Simulation summary

When CdHfCl6 in R3 is calculated with HSE06, the theoretical lowest direct bandgap is 5.100 eV. When the (010) facet of GeSiO4 in P2_1/c (6.5 Å slab) is calculated with LDA, the theoretical lowest direct bandgap is 2.873 eV. We ran revTPSS on the (11-20) facet of Al2PAs in R3m (17.7 Å slab) and found that its theoretical lowest direct bandgap is 1.441 eV. When the (010) facet of monoclinic HfO2 (5.2 Å slab) is calculated with PBE (remark: doubtful: the cell's symmetry or starting geometry may have kept it from a lower structure), the theoretical lowest direct bandgap is 1.902 eV. When bulk HfO2 (monoclinic, P21/c) is measured, the smallest direct gap is 5.61 eV (powder, 300 K, diffuse reflectance). When Ag3In2BiO6 in C2/m is calculated with PBEsol, the theoretical lowest direct bandgap is 2.048 eV. When the (100) facet of perovskite NaSbO3 (5.5 Å slab) is calculated with HSE06@PBE, the theoretical lowest direct bandgap is 2.973 eV. When bulk NaSbO3 (ilmenite, R-3) is measured, the band gap is 3.6 eV. When a 2D sheet of Ga2SeS in R3m (2-layer) is calculated with LDA, the theoretical lowest direct bandgap is 1.546 eV. We ran PBE0@PBE on the (010) facet of Si2GeN4 in P2_1/m (7.4 Å slab) and found that its theoretical lowest direct bandgap is 3.087 eV. When the (100) facet of YTeF in P4/nmm (6.1 Å slab) is calculated with PBE0@PBE, the theoretical lowest direct bandgap is 2.882 eV. We ran HSE06@PBE on the (11-20) facet of InGaAlP3 in P3m1 (6.0 Å slab) and found that its theoretical lowest direct bandgap is 1.454 eV. When the (010) facet of Te2GeO6 in P2_1/c (13.7 Å slab) is calculated with HSE06@PBE, the theoretical lowest direct bandgap is 4.003 eV. When CaMgC4 in Cm is calculated with PBE, the theoretical lowest direct bandgap is 2.961 eV. We ran HSE06@PBE on Mg4Zn3O7 in C2/m and found that its theoretical lowest direct bandgap is 4.865 eV. We ran HSE06@PBE on the (100) facet of monoclinic Li2SO4 (8.1 Å slab) and found that its theoretical lowest direct bandgap is 7.575 eV. When the (11-20) facet of HgZnSe2 in P3m1 (8.3 Å slab) is calculated with HSE06, the theoretical lowest direct bandgap is 2.127 eV. When the (11-20) facet of SnSi2 in P3m1 (slab thickness 8.3 Å, H-passivated) is calculated with PW91, the theoretical lowest direct bandgap is 1.228 eV. When a 2D sheet of SnPtSe4 in C2/m (1L) is calculated with HSE06, the theoretical lowest direct bandgap is 1.928 eV. We ran PBEsol on a sheet of BiSbSeTe2 in C2/m (1 layer) and found that its theoretical lowest direct bandgap is 1.060 eV. When a 2D sheet of Bi4Sb2Te9 in C2/m (2-layer) is calculated with HSE06, the theoretical lowest direct bandgap is 0.892 eV. We ran r²SCAN+D3(BJ)-ATM on the (11-20) facet of RbSbF6 in R-3 (15.5 Å slab) and found that its theoretical lowest direct bandgap is 6.262 eV. When ScHgGaO4 in R3m is calculated with HSE06, the theoretical lowest direct bandgap is 2.316 eV. When the (101) surface of stishovite (SiO2) in P42/mnm (6.8 Å film) is calculated with rVV10, the theoretical lowest direct bandgap is 4.340 eV. When bulk SiO2 (P42/mnm) is measured, the optical gap is 8.75 eV (single crystal, 290 K, optical absorption threshold). We ran PBEsol on Cu2GaAlO4 in P-3m1 and found that its theoretical lowest direct bandgap is 1.877 eV. When the (100) surface of CuInSe2 in Pmn21 (6.2 Å film) is calculated with HSE06, the theoretical lowest direct bandgap is 1.419 eV. As measured, bulk CuInSe2 (chalcopyrite, I-42d) has a band gap of 0.98 eV. We ran HSE06 on the (110) facet of rock-salt SrO (3.6 Å slab) and found that its theoretical lowest direct bandgap is 2.802 eV. As measured, SrO (Fm-3m) has a smallest direct gap of 5.79 eV (at X, at an unstated temperature, by optical measurements, on a single crystal). When a 2D sheet of Si2AsP in Cm (1L) is calculated with PBE+D4, the theoretical lowest direct bandgap is 1.771 eV. We ran HSE06 on beta-MoSi2 in P6222 and found that its theoretical lowest direct bandgap is 1.117 eV. We ran HSE06 on the (11-20) facet of CdZnSeTe in R3m (4.3 Å slab) and found that its theoretical lowest direct bandgap is 2.968 eV. We ran HSE06 on InGaSe2 in P3m1 and found that its theoretical lowest direct bandgap is 1.153 eV. When the (100) facet of HfTiO4 in I-4m2 (5.9 Å slab) is calculated with HSE03, the theoretical lowest direct bandgap is 4.024 eV. We ran HSE06 on the (010) facet of KHS in P2_1/m (9.7 Å slab) and found that its theoretical lowest direct bandgap is 4.209 eV. We ran r2SCAN on the (11-20) facet of InGaSb2 in P3m1 (8.9 Å slab) and found that its theoretical lowest direct bandgap is 1.416 eV. In experiments on bulk Ga0.5In0.5Sb (alloy, F-43m), the band gap is 0.34 eV.